Simulation summary

We ran r2SCAN0 on SrThBr6 [R-3] and found that its calculated band-gap energy is 6.65 eV.

When VTi2SiC4 [P3m1] is calculated with MACE-MPA-0 (machine-learned potential), the formation enthalpy is -0.10 eV/atom.

We ran PET-OMat-S (machine-learned potential) on Ti6Nb2VZn3 [Cmmm] ((001) in-plane biaxial strain of +2.4%) (remark: without LO-TO splitting) and found that its highest-frequency Γ mode without LO–TO splitting is 235 1/cm.

We ran PET-OMat-S (machine-learned potential) on MnIrCoGe [F-43m] (external pressure of 9 GPa) and found that its wavenumber of the lowest-lying optical phonon at the Brillouin zone centre (negative if imaginary) is 177.7 1/cm.

When ordered Zr2PSe1.5S0.5 [Pm] (-0.75% strain applied along the [100] axis) is calculated with r2SCAN+D3(BJ), the lattice constant a is 6.385 Å, the b is 3.723 Å, the c is 9.417 Å, the density is 5.293 g/cm^3, the average nearest-neighbor distance is 2.623 Å and the shortest P–neighbor distance in the first coordination shell is 2.621 Å.

We ran mBEEF on TiNbTaC3 [Imm2] and found that its calculated band-gap energy is 0.00 eV.

We ran r²SCAN on half-Heusler TaCoSn and found that its formation enthalpy is -0.26 eV/atom.

We ran GGA-PBEsol on delafossite AgAlO2 [R-3m] (-0.75% strain applied along the [1-100] axis) and found that its average volume per atom is 10.9 Å³ per atom. Experimentally, unstrained AgAlO2 (P63/mmc) has a volume of 11.09 Å³/atom (diffraction).

We ran PET-OMAD-S (machine-learned potential) on infinite-layer CaCuO2 (remark: without LO-TO splitting) and found that its highest-frequency Γ mode without LO–TO splitting is 587 1/cm. Experimentally, CaCuO2 (infinite-layer, P4/mmm) has a highest zone-centre phonon of 573 cm⁻¹ (film, 300 K, infrared reflectivity).

When AlGa3O4 [C2] is calculated with LDA, the average high-frequency dielectric constant is 4.607 and the polarization-averaged long-wavelength refractive index is 2.147.

When ordered CuAl0.5In0.5W2O8 [C2] is calculated with GGA-PBEsol, the average volume per atom is 11.0 Å³ per atom.

We ran WC on InAsO4 [Cmcm] and found that its formation enthalpy is -1.27 eV/atom. Measurements on InAsO4 (phase not stated) find a formation enthalpy of -233.8 kcal/mol (298 K).